Simulation summary

According to DFT (PBE), orthorhombic HfSnO4 (No. 65) (+1% axial strain in the [100] direction) has a cell parameter a of 6.915 Å, a unit cell dimension b of 6.903 Å, a c of 3.211 Å, a calculated density of 7.826 g cm⁻³, an average distance from each atom to its closest neighbor of 2.093 Å and a shortest center-to-vertex distance in the Sn coordination polyhedron of 2.096 Å.
According to DFT (PBE), SnGeSi2O8 (Pm) (at 5 GPa) has an average electron effective mass of 0.33 m₀.
According to HSE06@PBE, orthorhombic In4P3As (No. 38) has a calculated E_g (direct) of 1.051 eV.
At the revTPSS level, tetragonal Y4Pd4AlBi (No. 83) (remark: doubtful: it includes the strain energy of another functional's geometry) shows an E_form of -0.8 eV atom⁻¹.
At the DFT (PBEsol) level, rock-salt GeS (Fm-3m) (at 10 GPa) shows a volume per atom of 17 Å³ per atom. As measured, GeS (Pnma) at ambient pressure has a volume of 20.48 Å³/atom (diffraction).
According to DFT (PBEsol), monoclinic Li4Cl3Br (No. 12) has a cell parameter a of 12.08 Å, a unit cell dimension b of 3.645 Å, a c of 6.321 Å, a calculated density of 2.594 g cm⁻³, an average distance from each atom to its closest neighbor of 2.527 Å and a ∠(a, c) of the conventional cell of 100.0 deg.
At the PBE+U level, LaNiO3 (R-3c) shows a calculated gap between occupied and unoccupied bands at the sampled k-points (may overestimate the band gap, reported as 0 below 0.1 eV) of 0.00 eV.
At the DFT (PBE) level, orthorhombic WMo2 (No. 69) (keeping the NbMo2 lattice) shows an average distance from each atom to its closest neighbor of 2.766 Å and an average of the 8 shortest interatomic distances from the W site of 2.778 Å.
According to DFT (PBEsol), cubic RbLiTa2O6 (No. 225) (under 7.5 GPa) has a cell parameter a of 7.875 Å, a calculated density of 7.484 g cm⁻³, an average distance from each atom to its closest neighbor of 2.132 Å, a shortest center-to-vertex distance in the Li coordination polyhedron of 2.784 Å, a longest Li–X distance (X = first-shell neighbor) of 2.784 Å and a relative volume change of -3.332 %.
According to DFT (PBEsol), trigonal MgZn5O6 (No. 156) ((10-10)-plane biaxial strain: +3%, cell clamped out of plane) has a strain energy per atom of 18.83 meV atom⁻¹ and a direction-averaged in-plane stress σ_ip (positive for tension) of 8.251 GPa.
At the MACE-MPA-0 (machine-learned potential) level, Cd6S5Se (Cm) (+2% biaxial strain in the (001) plane) shows a strain energy per atom of 3.702 meV atom⁻¹ and a direction-averaged in-plane stress σ_ip (positive for tension) of 1.092 GPa.
According to PBE+U, rhombohedral Mn6MoO12 (No. 148) has a cell parameter a of 9.270 Å and a c of 8.268 Å.